Computed values

ordered CuIn$_{0.5}$Al$_{0.5}$S$_{1.5}$Te$_{0.25}$Se$_{0.25}$ (space group P1, triclinic) / mTASK / computed E$_{g}$: 1.64 eV
Zr$_{3}$Ir (space group C2, monoclinic) / DFT-LDA / D(E) averaged from about 0.4 eV below to about 0.4 eV above E$_{F}$: 1.168 states/eV per atom
ordered Hf$_{0.5}$Zr$_{0.5}$NbN$_{2}$ (space group P-6m2, hexagonal), substitutional boron on the nitrogen site (B$_\text{N}$) (next to 3 Nb and 3 Zr), 1 in 16 / r2SCAN meta-GGA / D(E) averaged from about 0.4 eV below to about 0.4 eV above E$_{F}$: 0.365 states/eV per atom
LuHCl (space group R-3m, rhombohedral), nanosheet, 1 layer / r²SCAN+D3(BJ) / thickness between the outermost atoms: 5.950 angstrom / lattice constant a: 3.615 angstrom
Cu$_{10}$AlZn$_{3}$Ga$_{2}$ (space group Amm2, orthorhombic) / EV93 / D(E) averaged from about 0.4 eV below to about 0.4 eV above E$_{F}$: 0.259 states/eV per atom
LuNbO4 (space group C2/m), (001) surface, 6.7 Å film / HISS+SOC / electron affinity: 3.22 eV
LiNbO3-type magnesium titanate (space group R3c, rhombohedral), substitutional calcium on the titanium site (Ca$_\text{Ti}$), 1 in 8 / DFT (PBEsol) / total spin moment per cell: 2 μB / maximum atom-resolved spin moment: 0.444 μB
ordered PtS$_{0.25}$Se$_{1.75}$ (space group P3m1, trigonal) / BEEF-vdW / D(E) averaged from about 0.4 eV below to about 0.4 eV above E$_{F}$: 0.219 states/eV per atom
ordered Sn$_{0.5}$GeSi$_{1.5}$N$_{4}$ (space group Imm2, orthorhombic), substitutional carbon on the nitrogen site (C$_\text{N}$) (next to 2 Ge and 2 Si), 1 in 16 / r2SCAN meta-GGA (remark: doubtful) / total spin moment per cell: 0.500 μB / maximum atom-resolved spin moment: 0.167 μB
HfTa$_{2}$NbC$_{4}$ (space group Pmm2, orthorhombic) / WC / D(E) averaged from about 0.4 eV below to about 0.4 eV above E$_{F}$: 0.314 states/eV per atom
SrBiO$_{2}$Cl(010) surface (space group P2$_{1}$/m, monoclinic), 6.3 Å film / HSE06 hybrid DFT / valence band maximum below the vacuum level: 5.90 eV
Ti5Zn2Al (space group I4/mmm), (100) surface, 4.0 Å film / r²SCAN+D3(BJ) (remark: doubtful: it includes the strain energy of another functional's geometry) / γ$_{surf}$: 2.12 J m⁻²
SrMg$_{2}$O$_{3}$(100) surface (space group Immm, orthorhombic), 6.7 Å film / HSE06 hybrid DFT / computed E$_{g}$: 3.53 eV
BaLa$_{2}$ZnO$_{5}$ (space group I4/mcm, tetragonal), substitutional lead on the barium site (Pb$_\text{Ba}$), 1 in 4 / HSE06 hybrid DFT / computed max. energy gap near E$_{F}$: 4.831 eV / computed occupied-unoccupied gap: 4.831 eV [measured: BaLa2ZnO5 (I4/mcm): optical gap 4.7 eV (roughly, from a Tauc plot for an indirect gap, at an unstated temperature, by diffuse reflectance, on a powder)]
HfTi2O6 (space group P1), neutral O vacancy (site 3 of 6), 36-atom cell / PBEsol0 / computed max. energy gap near E$_{F}$: 2.621 eV / computed occupied-unoccupied gap: 2.266 eV / total spin moment per cell: 2 μB / maximum atom-resolved spin moment: 0.697 μB
Ta$_{2}$AlC MAX phase, substitutional chromium on the aluminum site (Cr$_\text{Al}$), 1 in 8 / r2SCAN meta-GGA / near-E$_{F}$ spin polarization: 4.59 %